molybdic oxide-II | PBE0 | calculated largest energy gap near the Fermi level: 4.038 eV | calculated electronic gap between occupied and empty levels: 4.038 eV [observed: MoO3 (Pnma): band gap 2.8 eV (powder, diffuse reflectance)]
body-centered tetragonal indium metal, (100) facet, 5.0 Å thick film | WC | work function Φ: 4.20 eV [observed: In (tetragonal, In type, I4/mmm): work function 4.08 eV]
sodium lithium carbonate (NaLiCO3) (space group C2/m) | DFT-r2SCAN | volume per atom: 10.6 Å^3/atom [observed: NaLiCO3 (P1): volume 10.78 Å³/atom (295 K, diffraction)]
GeSi2N4 (space group Cc), Bi substituting for Ge, 1 in 4 | DFT-PBEsol | net magnetic moment of the simulation cell (spin only): 0.928 μ_B | maximum atom-resolved spin moment: 0.160 μ_B
Hf2SiAs3 (space group P-4m2), P_As (8-fold site), 1-in-12 replacement | DFT-r2SCAN | a: 3.627 Å | lattice constant c: 8.158 Å | average of the 8 shortest interatomic distances from the doping site: 2.659 Å | relative variation of the volume per atom: -0.976 %
Si13C3 (space group Pm), neutral Si interstitial, 32-atom cell, Si-rich | DFT-PBE | ΔEf: 2.86 eV
WSeTe, neutral Se vacancy in a sheet, 36-atom cell, from the pure elements | DFT-r2SCAN (remark: doubtful: it includes the strain energy of another functional's geometry) | ΔEf: 2.83 eV
GeSn2N4 (space group Pm), Al_Sn (site 1 of 4), dopant: Al, 12.5% | DFT-PBE | a: 8.508 Å | lattice parameter b: 3.306 Å | lattice constant c: 8.552 Å | average of the 4 shortest interatomic distances from the doping site: 1.924 Å | relative variation of the volume per atom: -1.890 %
GeSb2Se2Te2 (space group R3m) | DFT-HSE06 | calculated VBM–CBM gap: 0.56 eV
W3S4Se2 (space group Cm), Cl_S (site 1 of 4), dopant: Cl, 12.5% | PBE+D3(BJ) | a: 12.59 Å | lattice parameter b: 3.184 Å | lattice constant c: 9.631 Å | average of the 3 shortest interatomic distances from the doping site: 2.496 Å | relative variation of the volume per atom: 0.190 %
Al4AsP2Sb (space group Cm) | DFT-PBE | E_form: -0.44 eV per atom
MgCdSeS (space group Cm) | PET-OMAD-S (machine-learned potential) | shear modulus (VRH average): 15.10 GPa | VRH Young's modulus: 41.32 GPa | largest normal-mode wavenumber at the simulation cell's Brillouin-zone center: 317.8 cm-1 | formation energy referenced to the P3m1 phases of MgCdS2 and MgCdSe2: 5.975 meV/atom | Poisson's ratio (Voigt–Reuss–Hill average): 0.368 | aggregate compressional wave velocity VP: 4.223 km s⁻¹
Ge2Sb2Se5 (space group P-3m1), 2D form, number of layers: 1 | r2SCAN+rVV10 | calculated VBM–CBM gap: 0.72 eV
Ru3Sb (space group Pm-3m) | RPBE (remark: doubtful) | Fermi-surface average of vF: 2.373 10⁵ m/s
ordered Cu3Sn0.5Ge0.5 (space group Pmm2) | RPBE | calculated VBM–CBM gap: 0.00 eV
Cs4HfZrI12 (space group R-3m), neutral I vacancy (next to 1 Hf), 36-atom cell, from the pure elements | DFT-PBEsol | ΔEf: 2.52 eV
Fe3Co2Ni (space group Cmmm), (100) surface, 3.8 Å film | DFT-PBEsol | γ_surf: 2.56 J/m2
In2AlP2Sb (space group Imm2), (010) surface, 6.4 Å film | r2SCAN+D4 | E_vac − E_VBM: 4.77 eV
tetragonal strontium titanium oxide (space group I4/mcm) | DFT-PBE | calculated VBM–CBM gap: 1.92 eV [observed: band gap 3.26 eV (perovskite, single crystal, 3 K, optical absorption)]
Y3AgAu2Mg3 (space group Amm2) | r2SCAN+rVV10 (remark: doubtful: it includes the strain energy of another functional's geometry) | E_form: -0.35 eV per atom
SnPtS4 (space group P2/m) | MACE-MPA-0+D3(BJ) (machine-learned potential) | volume per atom: 20.5 Å^3/atom
BaSrZr2O6 (space group Fm-3m) | SevenNet-0 (machine-learned potential) | shear modulus (VRH average): 87.36 GPa | VRH Young's modulus: 220.6 GPa | second-order elastic constant C11: 298.2 GPa | second-order elastic constant C12: 83.29 GPa | second-order elastic constant C44: 76.03 GPa | largest normal-mode wavenumber at the simulation cell's Brillouin-zone center: 804.2 cm-1
MgZnSi2O6 (space group R3) | GW (G0W0 from PBE) | calculated VBM–CBM gap: 6.32 eV
nickel monoxide (NiO) (space group I4/mmm), Fe_Ni, 25% Fe-doped, under +2.4% (001) epitaxial strain | DFT-PBE (remark: not the ground state; doubtful) | lattice constant c: 4.177 Å